DFT results

r2SCAN gives cubic intermetallic La6YCd in Fm-3m, cubic a magnetic moment of 0.07 μB/atom.
PBEsol gives orthorhombic Li2IrH3 (lithium iridium hydride) in Immm, orthorhombic a magnetic moment of 0.00 μB/atom.
r²SCAN+rVV10 predicts that Tl4In8Sn3Te19 in C2 has a magnetic moment of 0.00 μB/atom.
HSE06 predicts that cubic Li4UO2N2 in Im-3m, cubic has a magnetic moment of 0.00 μB/atom.
r²SCAN+rVV10 gives tetragonal Ac8Sn4O3 (actinium tin oxide) in P4mm, tetragonal a magnetic moment of 0.00 μB/atom.
r²SCAN+U gives monoclinic CuPdO3 (copper palladium oxide) in C2/m, monoclinic a magnetic moment of 0.00 μB/atom.
r²SCAN+U predicts that monoclinic Cu2O(SeO3) in C2/m, monoclinic has a magnetic moment of 0.00 μB/atom. Measurements on Cu2O(SeO3) (P213) find a net moment of 0.143 μB/atom (at 2 K, by SQUID magnetometry, on a single crystal).
r2SCAN predicts that Ruddlesden-Popper SrLa2Al2O7 in I4/mmm, tetragonal has a magnetic moment of 0.00 μB/atom.
HSE06 predicts that tetragonal BePt2S3 (beryllium platinum sulfide) in I-4m2, tetragonal has a magnetic moment of 0.00 μB/atom.
r²SCAN+rVV10 predicts that hexagonal intermetallic Cs2MgSn in P63/mmc, hexagonal has a magnetic moment of 0.00 μB/atom.
r²SCAN+U gives monoclinic Ba16Mn8O25 (barium manganese oxide) in P2, monoclinic a magnetic moment of 0.00 μB/atom.
HSE06 predicts that tetragonal ordered Ga0.25Al0.75N in I-42m, tetragonal has a magnetic moment of 0.00 μB/atom.